PBEsol run on B3 silver monobromide finished: Poisson's ratio from the Hill-averaged bulk and shear moduli = 0.448, polycrystalline longitudinal sound velocity = 2.790 km s⁻¹, isotropic aggregate V_S = 0.856 km s⁻¹, Debye characteristic temperature from elastic data = 94.61 K; vs lab value: AgBr (Fm-3m): Poisson's ratio = 0.399, longitudinal speed of sound = 2.9 km/s, Debye temperature = 150 K
r²SCAN+rVV10 run on In3GaP4 (P-43m) finished: Poisson's ratio from the Hill-averaged bulk and shear moduli = 0.277, empirically predicted hardness H_V = 5.917 GPa, polycrystalline longitudinal sound velocity = 5.233 km s⁻¹, isotropic aggregate V_S = 2.904 km s⁻¹, Debye characteristic temperature from elastic data = 333.7 K
r2SCAN run on CeO (Fm-3m) finished: Poisson's ratio from the Hill-averaged bulk and shear moduli = 0.274, polycrystalline longitudinal sound velocity = 5.660 km s⁻¹, isotropic aggregate V_S = 3.160 km s⁻¹, Debye characteristic temperature from elastic data = 421.9 K
PBEsol run on NaAlGe (F-43m) finished: Poisson's ratio from the Hill-averaged bulk and shear moduli = 0.217, polycrystalline longitudinal sound velocity = 5.365 km s⁻¹, isotropic aggregate V_S = 3.225 km s⁻¹, Debye characteristic temperature from elastic data = 384.8 K
PBEsol run on Cu3Au-type TiPt3 finished: Poisson's ratio from the Hill-averaged bulk and shear moduli = 0.298, polycrystalline longitudinal sound velocity = 4.950 km s⁻¹, isotropic aggregate V_S = 2.655 km s⁻¹, Debye characteristic temperature from elastic data = 359.5 K
r2SCAN run on Mg2Ge (dimagnesium germanide) (Fm-3m), lattice fixed to that of Mg2Sn finished: Poisson's ratio from the Hill-averaged bulk and shear moduli = 0.057, polycrystalline longitudinal sound velocity = 5.011 km s⁻¹, isotropic aggregate V_S = 3.434 km s⁻¹, Debye characteristic temperature from elastic data = 377.7 K; vs lab value: unstrained Mg2Ge (Fm-3m): Debye temperature = 492 K (from elastic constants measured by sound velocities at 80-300 K)
r2SCAN run on zinc-blende cadmium monosulfide finished: Poisson's ratio from the Hill-averaged bulk and shear moduli = 0.371, polycrystalline longitudinal sound velocity = 4.213 km s⁻¹, isotropic aggregate V_S = 1.905 km s⁻¹, Debye characteristic temperature from elastic data = 217.3 K; vs lab value: CdS (P63mc): longitudinal speed of sound = 4.5 km/s (single crystal, 300 K, piezoelectrically active mode), Debye temperature = 219 K; CdS (hexagonal, P63mc): Poisson's ratio = 0.38 (293 K, polycrystal average from single-crystal data); CdS (hexagonal, class 6mm, P63mc): transverse speed of sound = 1800 m/s, or 1.8 km/s (piezoelectrically stiffened shear mode v4D)
PBE run on B1 magnesium telluride (remark: doubtful) finished: Poisson's ratio from the Hill-averaged bulk and shear moduli = 0.229
RPBE+D3 run on zinc-blende GaAs (F-43m) finished: Poisson's ratio from the Hill-averaged bulk and shear moduli = 0.245, empirically predicted hardness H_V = 6.124 GPa, polycrystalline longitudinal sound velocity = 4.863 km s⁻¹, isotropic aggregate V_S = 2.825 km s⁻¹, Debye characteristic temperature from elastic data = 325.2 K; vs lab value: Poisson's ratio = 0.25, Knoop hardness = 750 kgf/mm² (50 g load), longitudinal speed of sound = 5.15 km/s (acoustic velocity for backward Brillouin scattering), transverse speed of sound = 3.35 km/s (300 K), Debye temperature = 344 K (zincblende, 300 K)
PBEsol run on BaTaO3 (Pm-3m) finished: Poisson's ratio from the Hill-averaged bulk and shear moduli = 0.274, polycrystalline longitudinal sound velocity = 6.078 km s⁻¹, isotropic aggregate V_S = 3.393 km s⁻¹, Debye characteristic temperature from elastic data = 471.9 K
PBE run on LuIn3 (Pm-3m) finished: Poisson's ratio from the Hill-averaged bulk and shear moduli = 0.312, polycrystalline longitudinal sound velocity = 3.104 km s⁻¹, isotropic aggregate V_S = 1.623 km s⁻¹, Debye characteristic temperature from elastic data = 185.9 K; vs lab value: Debye temperature = 151 K (single crystal, Grüneisen-Bloch fit to resistivity)
r2SCAN run on AlSb (aluminium antimonide) (F-43m) finished: Poisson's ratio from the Hill-averaged bulk and shear moduli = 0.258, empirically predicted hardness H_V = 4.884 GPa, polycrystalline longitudinal sound velocity = 4.868 km s⁻¹, isotropic aggregate V_S = 2.782 km s⁻¹, Debye characteristic temperature from elastic data = 297.7 K; vs lab value: Poisson's ratio = 0.33 (zincblende), microindentation hardness = 400 kgf/mm² (zinc blende, 20 g load, PMT-3 microhardness tester), longitudinal speed of sound = 4.91 km/s, transverse speed of sound = 2.84 km/s, Debye temperature = 292 K (zincblende, 300 K)
PBE+U run on Zn6SnO8 (Fm-3m) finished: Poisson's ratio from the Hill-averaged bulk and shear moduli = 0.309, polycrystalline longitudinal sound velocity = 5.821 km s⁻¹, isotropic aggregate V_S = 3.062 km s⁻¹, Debye characteristic temperature from elastic data = 456.6 K
PBE run on SnSi3Ge4 (P-43m) finished: Poisson's ratio from the Hill-averaged bulk and shear moduli = 0.203, empirically predicted hardness H_V = 7.219 GPa, polycrystalline longitudinal sound velocity = 5.468 km s⁻¹, isotropic aggregate V_S = 3.338 km s⁻¹, Debye characteristic temperature from elastic data = 381.1 K
vdW-DF2 run on Li2TlAl (Fm-3m) finished: Poisson's ratio from the Hill-averaged bulk and shear moduli = 0.267
r2SCAN run on SnSiO4 (F-43m) finished: Poisson's ratio from the Hill-averaged bulk and shear moduli = 0.405, polycrystalline longitudinal sound velocity = 7.511 km s⁻¹, isotropic aggregate V_S = 2.998 km s⁻¹, Debye characteristic temperature from elastic data = 359.8 K
optB86b-vdW run on Sc4Al3Ru (Im-3m) finished: Poisson's ratio from the Hill-averaged bulk and shear moduli = 0.257, polycrystalline longitudinal sound velocity = 6.482 km s⁻¹, isotropic aggregate V_S = 3.707 km s⁻¹, Debye characteristic temperature from elastic data = 465.8 K
PBEsol run on rock-salt silver monochloride (Fm-3m) finished: Poisson's ratio from the Hill-averaged bulk and shear moduli = 0.435, polycrystalline longitudinal sound velocity = 3.380 km s⁻¹, isotropic aggregate V_S = 1.145 km s⁻¹, Debye characteristic temperature from elastic data = 142.5 K; vs lab value: Poisson's ratio = 0.41 (cerargyrite), longitudinal speed of sound = 3.132 km/s (rock salt, 293 K, Hill average of single-crystal constants, ultrasonic pulse), transverse speed of sound = 1.206 km/s (rock salt, 300 K, Hill average of single-crystal constants, ultrasonic pulse), Debye temperature = 183 K
r²SCAN+D3(BJ) run on SnBr4 (P-43m) finished: Poisson's ratio from the Hill-averaged bulk and shear moduli = 0.222
r²SCAN+SOC run on LaIn3 (Pm-3m) finished: Poisson's ratio from the Hill-averaged bulk and shear moduli = 0.264, polycrystalline longitudinal sound velocity = 3.598 km s⁻¹, isotropic aggregate V_S = 2.037 km s⁻¹, Debye characteristic temperature from elastic data = 224.7 K; vs lab value: Debye temperature = 170 K (AuCu3 type, calorimetric, fit to heat capacity over 7-300 K)
PBE run on diamond cubic elemental silicon finished: Poisson's ratio from the Hill-averaged bulk and shear moduli = 0.215, empirically predicted hardness H_V = 9.464 GPa, polycrystalline longitudinal sound velocity = 8.694 km s⁻¹, isotropic aggregate V_S = 5.241 km s⁻¹, Debye characteristic temperature from elastic data = 631.0 K; vs lab value: Poisson's ratio = 0.22 (298 K), Knoop hardness = 1150 kgf/mm² (cubic, 298 K), longitudinal speed of sound = 8.95 km/s (298 K, isotropic average from elastic moduli), transverse speed of sound = 5.5 km/s, Debye temperature = 645 K (cubic, single crystal)
r2SCAN run on RhMg (Pm-3m), on the lattice of RhAl finished: Poisson's ratio from the Hill-averaged bulk and shear moduli = 0.310, polycrystalline longitudinal sound velocity = 6.407 km s⁻¹, isotropic aggregate V_S = 3.364 km s⁻¹, Debye characteristic temperature from elastic data = 473.9 K
PBEsol run on Al4As3P (P-43m) finished: Poisson's ratio from the Hill-averaged bulk and shear moduli = 0.269, empirically predicted hardness H_V = 5.965 GPa, polycrystalline longitudinal sound velocity = 6.130 km s⁻¹, isotropic aggregate V_S = 3.445 km s⁻¹, Debye characteristic temperature from elastic data = 403.2 K
r2SCAN run on Si7Ge (P-43m) finished: Poisson's ratio from the Hill-averaged bulk and shear moduli = 0.210, empirically predicted hardness H_V = 10.25 GPa, polycrystalline longitudinal sound velocity = 8.215 km s⁻¹, isotropic aggregate V_S = 4.979 km s⁻¹, Debye characteristic temperature from elastic data = 599.5 K
PBEsol run on HfZr3N4 (Pm-3m), lattice fixed to that of HfTi3N4 finished: Poisson's ratio from the Hill-averaged bulk and shear moduli = 0.305, polycrystalline longitudinal sound velocity = 8.905 km s⁻¹, isotropic aggregate V_S = 4.717 km s⁻¹, Debye characteristic temperature from elastic data = 730.7 K
PBEsol run on Cs2CdPbF6 (Fm-3m) finished: Poisson's ratio from the Hill-averaged bulk and shear moduli = 0.331, polycrystalline longitudinal sound velocity = 3.730 km s⁻¹, isotropic aggregate V_S = 1.874 km s⁻¹, Debye characteristic temperature from elastic data = 230.9 K
PBE run on cubic barium metatitanate (Pm-3m), starting from the Pm-3m structure finished: Poisson's ratio from the Hill-averaged bulk and shear moduli = 0.231, polycrystalline longitudinal sound velocity = 7.187 km s⁻¹, isotropic aggregate V_S = 4.250 km s⁻¹, Debye characteristic temperature from elastic data = 594.8 K; vs lab value: BaTiO3 (P4mm): Poisson's ratio = 0.34 (296 K), longitudinal speed of sound = 5.3 km/s (piezoelectric transducer material), transverse speed of sound = 3.16 km/s (ceramic, poled, 90° cut to poling axis)
PBE run on zinc-blende cadmium(II) telluride finished: Poisson's ratio from the Hill-averaged bulk and shear moduli = 0.329, polycrystalline longitudinal sound velocity = 3.126 km s⁻¹, isotropic aggregate V_S = 1.577 km s⁻¹, Debye characteristic temperature from elastic data = 159.6 K; vs lab value: Poisson's ratio = 0.41 (zincblende), longitudinal speed of sound = 3.4 km/s (zincblende, 300 K), transverse speed of sound = 1.7 km/s (zincblende, 300 K), Debye temperature = 160 K (calorimetric, limit T to 0 K)
SCAN run on B2 CuPd (Pm-3m) finished: Poisson's ratio from the Hill-averaged bulk and shear moduli = 0.364
PBEsol run on Zn3CdTe4 (P-43m) finished: Poisson's ratio from the Hill-averaged bulk and shear moduli = 0.310, polycrystalline longitudinal sound velocity = 3.629 km s⁻¹, isotropic aggregate V_S = 1.904 km s⁻¹, Debye characteristic temperature from elastic data = 205.8 K
PBE+D3 run on rock-salt lithium chloride (Fm-3m) finished: Poisson's ratio from the Hill-averaged bulk and shear moduli = 0.209, polycrystalline longitudinal sound velocity = 5.621 km s⁻¹, isotropic aggregate V_S = 3.410 km s⁻¹, Debye characteristic temperature from elastic data = 440.5 K; vs lab value: Poisson's ratio = 0.217 (rock salt, 300 K, Hill average of single-crystal constants, ultrasonic pulse), longitudinal speed of sound = 5.273 km/s (rock salt, 295 K, Hill average of single-crystal constants, ultrasonic pulse), transverse speed of sound = 3.046 km/s (rock salt, 295 K, Hill average of measured single-crystal constants, ultrasonic pulse), Debye temperature = 422 K (calorimetric, low-temperature limit)
PBE run on NbMo (Imma) finished: Poisson's ratio from the Hill-averaged bulk and shear moduli = 0.332, polycrystalline longitudinal sound velocity = 5.898 km s⁻¹, isotropic aggregate V_S = 2.956 km s⁻¹, Debye characteristic temperature from elastic data = 385.1 K; vs lab value: Nb0.5Mo0.5 (alloy, bcc, Im-3m): Debye temperature = 380 K (calorimetric)